First-principles data

DFT (PBEsol) gives Ag₃Pt (No. 221) a ρ_calc of 13.38 g/cm3, a nearest-neighbor distance averaged over all atoms of 2.834 angstrom, a lattice parameter along the a axis of 4.008 angstrom, an average distance from Pt to its 12 nearest neighbors of 2.834 angstrom and an average distance from Ag to its 12 nearest neighbors of 2.834 angstrom.
HSE03 gives Nowotny–Juza LiPZn a calculated band gap of 1.73 eV. In the lab, it shows a band gap of 2.04 eV (optical measurement at room temperature).
DFT (PBEsol) predicts that C15 HfW2 (Fd-3m) (+1% uniaxial strain along [111]) has a lattice parameter along the a axis of 7.552 angstrom, a ρ_calc of 16.85 g/cm3, a nearest-neighbor distance averaged over all atoms of 2.816 angstrom, a minimum first-shell distance around Hf of 3.119 angstrom, a longest Hf bond length in the first coordination shell of 3.297 angstrom and a ⟨ε_⊥⟩ of -0.294 %. In the lab, unstrained HfW2 (Fd-3m) shows a = 7.599 Å (diffraction). In the lab, unstrained HfW2 (Fd-3m) shows a density of 16.8 g/cm³ (approximate).
DFT (PBE) predicts that GeO₄Sn (No. 65) has an E_form of -1.42 eV per atom.